Simulation summary

hexagonal NbWTe4 (No. 187), under biaxial strain of -3% in the (0001) plane
functional: PBEsol
density of states N(E) averaged over approximately E_F ± 0.2 eV: 0.731 states/eV per atom

rutile titanium(IV) oxide
functional: GFN1-xTB (tight binding)
remark: without LO-TO splitting
ω_max(Γ): 668 cm-1
lab value: highest zone-centre phonon 826 cm⁻¹ (rutile, single crystal, B2g mode)

tetragonal RbKMg2F6 (No. 123), -2.4% biaxial (001) strain at constant perpendicular cell length
functional: PBEsol
mean nearest-neighbour (NN) spacing: 2.134 angstrom
shortest center-to-vertex distance in the K coordination polyhedron: 2.774 angstrom
distance from K to its farthest first-shell neighbor: 2.778 angstrom

orthorhombic Ti5Nb (No. 47), under biaxial strain of +1.2% in the (010) plane
functional: optB88-vdW
mean atomic volume: 17.3 Å³/atom

tetragonal Al4P2AsSb (No. 111)
functional: GFN1-xTB (tight binding)
K_0: 61 GPa

NiMo (P-6m2), on the lattice of NiFe
functional: r2SCAN+rVV10
theoretical VBM–CBM gap: 0.00 eV

orthorhombic Pd2Au (No. 71), applied [100]–[010] shear of +6.75%
functional: EAM (force field)
softest optical mode frequency at q = 0 (negative if unstable): 81.00 cm-1

monoclinic MgH4O2Cl2 (No. 12), applied [001]–[010] shear of +1.12%
functional: PBE
mean nearest-neighbour (NN) spacing: 1.371 angstrom
shortest center-to-vertex distance in the Cl coordination polyhedron: 2.196 angstrom
distance from Cl to its farthest first-shell neighbor: 2.215 angstrom

orthorhombic iron disulphide, under biaxial strain of +1% in the (001) plane
functional: PET-OMAD-S (machine-learned potential)
softest optical mode frequency at q = 0 (negative if unstable): 201.7 cm-1

rhombohedral Li2SbNbO6 (No. 146)
functional: MACE-MPA-0 (machine-learned potential)
ΔH_f: -2.19 eV/atom

RuIrNi (P3m1)
functional: PBE
mean atomic volume: 13.3 Å³/atom

tetragonal Pb2SSe (No. 123)
functional: r2SCAN
theoretical VBM–CBM gap: 0.57 eV
lab value: PbS0.5Se0.5 (alloy, Fm-3m): band gap 0.33 eV (300 K)

Mn2PdCo (Pmmm)
functional: LDA
remark: not the ground state
mass density: 9.810 g/cm³
mean nearest-neighbour (NN) spacing: 2.468 angstrom
c-axis length: 4.100 angstrom
⟨d⟩ from the Pd site to its 14 NNs: 2.638 angstrom

dolomite CaMgC2O6, under biaxial strain of -2.4% in the (0001) plane
functional: HSE06@PBE
theoretical VBM–CBM gap: 7.21 eV

tetragonal Ir2Cu (No. 123)
functional: LDA
density of states N(E) averaged over approximately E_F ± 0.2 eV: 1.380 states/eV per atom

trigonal Bi5SbSe2Te7 (No. 156)
functional: HSEsol
theoretical E_g (direct): 0.328 eV

orthorhombic Ca2V2O5 (No. 55), uniaxial strain ε = +1.2% along [100]
functional: PBE
remark: not the ground state
mean atomic volume: 12.0 Å³/atom

GeSiO4 (P21/c), +2.25% uniaxial strain along [001], other dimensions held
functional: HSE06@PBE
theoretical VBM–CBM gap: 4.79 eV

Ba3Pb3Nb4S16 (C2/m)
functional: PBEsol
harmonic average of the effective mass of holes over crystal directions: 1.222 m0

orthorhombic Ti2NbVO8 (No. 71), under biaxial strain of -2.4% in the (010) plane
functional: SCAN
max. atomic spin moment m_s: 1.607 Bohr magnetons

trigonal HgZn3S2Se2 (No. 156)
functional: PBE
mean atomic volume: 23.4 Å³/atom

Pt3Ni3Al2 (Pmmm), +2.4% biaxial strain in the (001) plane, other dimensions held
functional: PBE
net spin moment: 0.18 μ_B/atom

trigonal niobium hemicarbide (No. 164)
functional: PBEsol
density of states N(E) averaged over approximately E_F ± 0.2 eV: 0.469 states/eV per atom
mean carrier speed at the Fermi energy: 2.967 10⁵ m/s

cubic Be3NF3 (No. 221)
functional: PBE
ΔH_f: -2.01 eV/atom

LaFeSi (P4/nmm), +1% uniaxial strain along [110]
functional: r2SCAN
density of states N(E) averaged over approximately E_F ± 0.2 eV: 0.909 states/eV per atom
strain energy E_s: 1.162 meV atom⁻¹
axial stress under uniaxial loading (tensile positive): 1.867 GPa

orthorhombic IrGe (No. 62)
functional: TPSS
theoretical VBM–CBM gap: 0.00 eV
lab value: band gap 0 eV (a metal, no gap)

orthorhombic zinc germanium dinitride
functional: HSE06@PBE
theoretical VBM–CBM gap: 3.00 eV
lab value: band gap 3.2 eV

monoclinic HfTaNb2N4 (No. 10)
functional: SCAN
mean atomic volume: 10.8 Å³/atom

h-boron nitride (No. 194), uniaxial strain ε = -2.4% along [11-20]
functional: rev-vdW-DF2
mean strain normal to the load axis: 0.191 %

trigonal PbSiGe2 (No. 156)
functional: PBEsol
mean atomic volume: 26.1 Å³/atom

ZnSiN2 (R3m)
functional: GW (G₀W₀@PBE)
theoretical VBM–CBM gap: 1.97 eV

tetragonal MnFeNi (No. 107), under biaxial strain of -1.5% in the (001) plane
functional: PET-OMat-S (machine-learned potential)
mean atomic volume: 11.1 Å³/atom